Calculations on a nanosheet of rhombohedral Be2 I1 P1 (R3m, No. 160) (1L) with HSE (remark: doubtful) yield a CBM depth below vacuum of 3.4 eV.
Calculations on orthorhombic palladium disulfide with rVV10 yield a volume of 20 A^3/atom. In the lab, PdS2 (Pbca) shows a volume of 18.99 Å³/atom (diffraction).
With PET-OMAD-S (machine-learned potential), we obtain for the (100) surface of monoclinic ordered Ta0.8Nb0.2C (C2/m, No. 12) (film thickness 18.3 Å) a surface energy per unit area of 3.7 J/m2.
With GGA-PBEsol, we obtain for a (11-20)-oriented film of hafnium diboride (t ≈ 8 Å, outermost Hf atoms replaced with Mg) a computed electronic band gap of 0.0 eV.